monoclinic Ni4MoTi (space group C2/m, No. 12), (110) surface plane, d_slab = 10.1 Å / r2SCAN / density of states within about 0.2 eV of the Fermi level: 0.748 states/eV per atom
trigonal CdMgSSe (space group P3m1, No. 156), (11-20) surface plane, d_slab = 12.5 Å / RPBE+D3 / electron affinity: 3.84 eV
pyrite-type CdS2, (001) surface plane, d_slab = 12.6 Å / PBE (remark: doubtful: the k-points may have missed a band edge, or a crossing of bands) / electron affinity: 3.80 eV
orthorhombic MoWGeSi3 (space group Amm2, No. 38) / PBEsol (remark: without LO-TO splitting) / highest zone-center phonon frequency: 416 cm⁻¹
LiAlSi (space group P4/nmm) / RPBE+D3 / volume: 17.5 Å³ per atom [expt.: LiAlSi (F-43m): volume = 17.38 Å³/atom (diffraction)]
orthorhombic Ag3Li (space group Fmmm, No. 69) / PBE / density of states within about 0.4 eV of the Fermi level: 0.291 states/eV per atom
tetragonal VHfGe (space group I4/mmm, No. 139) / LDA / density of states within about 0.2 eV of the Fermi level: 0.521 states/eV per atom
wurtzite AlN (space group P63mc), (10-10) surface, 13.6 Å film / BLYP / electron affinity: 2.37 eV [expt.: AlN (P63mc): electron affinity = 1.9 eV]
HfZr2CN2 (space group P3m1), S substituting for N (next to 3 Hf and 3 Zr), 25% S / LDA / density of states within about 0.4 eV of the Fermi level: 0.351 states/eV per atom
monoclinic SnGe2N4 (space group P21/m, No. 11), (010) surface plane, d_slab = 6.4 Å / r2SCAN / ionization potential: 6.21 eV
hexagonal indium(II) sulfide (InS) (space group P-6m2, No. 187), atomically thin sheet, 3-layer slab / HSEsol / calculated smallest direct gap: 1.943 eV [expt.: bulk InS (β, orthorhombic): smallest direct gap = 2.58 eV]
Hf2CSn MAX phase, neutral hafnium-site vacancy, supercell size: 32 atoms, reference: pure elements / PBEsol / formation energy: 4.21 eV
trigonal GaIn3Se2S2 (space group P3m1, No. 156), cadmium on the gallium site, 1-in-4 doping, with -3% equibiaxial strain parallel to (0001) / PBE+D3 (remark: doubtful: it includes the strain energy of another functional's geometry) / substitution energy: 1.13 eV
monoclinic AlGaO3 (space group C2/m), (100) surface, 11.8 Å film / PET-MAD-S 1.6 (machine-learned potential) / surface energy: 0.61 J/m²
rhombohedral carbon (C) (space group R-3m, No. 166), atomically thin sheet, layer count 1 / HSE06 (remark: doubtful) / work function: 4.29 eV [expt.: C (graphene monolayer, P63/mmc): work function = 4.65 eV (monolayer, ultraviolet photoemission spectroscopy)]
rhombohedral bismuth iron oxide (space group R3c, No. 161), neutral iron-site vacancy, 30 atoms per supercell / PBE / net spin moment of the cell: 0.000 μB / largest spin moment on one atom: 3.548 μB
YTaC2 (space group R-3m), (11-20) surface, 8.1 Å film / RPBE (remark: doubtful: it includes the strain energy of another functional's geometry) / surface energy: 2.22 J/m²
orthorhombic ZnHgCu2 (space group Pmmm, No. 47) / PBEsol / density of states within about 0.2 eV of the Fermi level: 0.244 states/eV per atom / mean Fermi velocity: 11.78 10⁵ m/s
orthorhombic SnTiMgO5 (space group Cmc21, No. 36) / rigid-ion Morse (force field) / transverse speed of sound in a polycrystal: 4.028 km/s / elastic Debye temperature: 580.1 K
WNi (space group P4/mmm) / r2SCAN / lattice constant a: 2.654 Å / lattice constant c: 3.729 Å / density: 15.34 g/cm³ / mean distance to the nearest neighbour: 2.645 Å / shortest distance between two atoms: 2.645 Å
trigonal HfSTe (space group P3m1, No. 156), atomically thin sheet, 2-layer slab / PBE+D3(BJ) / mean distance to the nearest neighbour: 2.653 Å / height between the outermost atoms: 9.498 Å / mean spacing of the layers: 6.265 Å
tetragonal Os2LuSi2 (space group I4/mmm, No. 139) / PBEsol / density of states within about 0.2 eV of the Fermi level: 0.573 states/eV per atom
K2NiF4 (space group I4/mmm) / PBEsol / lattice constant a: 3.983 Å / lattice constant c: 12.96 Å [expt.: a = 4.006, c = 13.076 Å (diffraction)]
orthorhombic In2Sc3N5 (space group Immm, No. 71), (010) surface plane, d_slab = 9.2 Å / PBE / surface energy: 0.93 J/m²